Calculated properties

Calculations on Pd-site Co (Co_{Pd}) in PdCuAl2 in Fm-3m, No. 225 (substitution level 1/8) with r²SCAN+rVV10 yield a density of states within about 0.4 eV of the Fermi level of 0.229 states/eV per atom.

With GGA-PBEsol, we obtain for YMnGe in P4/nmm, No. 129 a calculated band gap of 0.00 eV.

Calculations on a neutral Si-on-Ge antisite in Si6C5Ge in C222 (48-atom cell, from the pure elements) with r²SCAN yield a formation energy of -0.28 eV.

Calculations on MnCo8 in I4/mmm, No. 139 with HSE06 yield a calculated band gap of 0.00 eV.

Calculations on Mg2Cu3Ga in P6_3/mmc, No. 194 with HSE06 (remark: doubtful) yield a density of states within about 0.4 eV of the Fermi level of 0.205 states/eV per atom.

With LDA, we obtain for a neutral Al monovacancy (V_{Al}) (site 1 of 4) in Ga2Al4P3As3 in Pm, No. 6 (supercell of 24 atoms) (remark: doubtful) a net spin moment of the cell of 0.000 μB and a largest spin moment on one atom of 0.000 μB.

Calculations on a neutral Cu-on-Sc antisite in Mg2ScCu in P4mm (32-atom cell) with r²SCAN yield a density of states within about 0.4 eV of the Fermi level of 0.530 states/eV per atom.

Calculations on KHBr2 in I4/mcm, No. 140 with HSE06 yield a lattice constant a of 7.420 Å, a lattice constant c of 8.394 Å, a density of 2.873 g/cm³, a mean distance to the nearest neighbour of 2.145 Å and a shortest distance between two atoms of 1.699 Å.

Calculations on the (11-20) surface of NiPt in P3m1 (8.0 Å film) with HSE06 yield a calculated band gap of 0.00 eV. Experiment gives bulk Pt0.5Ni0.5 (alloy, disordered fcc, Fm-3m) a band gap of 0 eV (a metal, no gap).

Calculations on B11 TiAu with r²SCAN yield a volume of 16.8 Å³/atom. Experimentally, TiAu (Pm-3m) has a volume of 17.23 Å³/atom (diffraction).

With r²SCAN+SOC, we obtain for the (010) face of Sr3In4Ga2 in C2/m, No. 12 (4.9-Å-thick slab) a density of states within about 0.2 eV of the Fermi level of 0.609 states/eV per atom.

Calculations on a neutral Ce monovacancy (V_{Ce}) in CeNiSb2 in P4/nmm, No. 129 (32-atom supercell, referenced to the pure elements) with HSE06 (remark: doubtful: it includes the strain energy of another functional's geometry) yield a formation energy of 4.52 eV.